First-principles data

## α-GeTe
LDA results
Hill-averaged shear modulus GH: 34.62 GPa
modulus of elasticity (Hill average): 82.30 GPa
elastic stiffness constant C11: 110.1 GPa
elastic stiffness constant C12: 20.15 GPa
elastic stiffness constant C13: 24.50 GPa
elastic stiffness constant C33: 55.52 GPa
experimental value: shear modulus 20 GPa (resonant ultrasound spectroscopy at room temperature), Young's modulus 50.9 GPa (resonant ultrasound spectroscopy at room temperature)

## AlBN2 [R3m]
GGA-PBEsol results
static dielectric constant: 10.1

## MgAg [Pm-3m], (110) surface, 11.4 Å film
LDA results
surface energy σ: 1.05 J m-2

## rhombohedral Pd4TeS7 [R3]
PET-OMat-S (machine-learned potential) results
maximum phonon frequency at Γ (simulation cell): 422.6 1/cm

## WAsBr, Te substituting for As in a sheet, under +2% of biaxial strain in its plane, 1 in 12
GGA-PBEsol results
remark: doubtful
electron work function: 5.03 eV

## Y2Pd2Pb [P4/mbm], neutral Pd interstitial, 30-atom cell
GGA-PBEsol results
DOS near EF (about ±0.4 eV): 0.528 states/eV per atom

## InBPAs [P3m1], (11-20) surface, 3.7 Å film
vdW-DF-C09 results
remark: doubtful: it includes the strain energy of another functional's geometry
surface energy σ: 0.50 J m-2

## (0001)-oriented rhombohedral InGaO3 surface [R-3], d_slab = 19.1 Å
GGA-PBEsol results
ionisation energy: 6.25 eV

## (110)-oriented tetragonal WMoGeSi3 surface [P4mm], d_slab = 4.6 Å
GGA-PBEsol results
DOS near EF (about ±0.2 eV): 0.779 states/eV per atom

## (001)-oriented FeSi-type CrSi surface, d_slab = 9.1 Å
LDA results
remark: doubtful
DOS near EF (about ±0.2 eV): 0.974 states/eV per atom

## monoclinic AgAuNi4Sn4 [Pm], As_Sn (site 2 of 4), 12.5% As doping
LDA results
unit-cell parameter a: 5.280 Å
b: 4.161 Å
c-axis lattice parameter: 7.228 Å
average distance from the dopant site to its 6 nearest neighbors: 2.372 Å
per-atom volume change ΔV/V0: -1.616 %

## trigonal Mg4TiSiO8 [P3m1], F_O (site 1 of 4), 6.25% F doping
GGA-PBEsol results
highest spin moment of any atom: 0.615 μB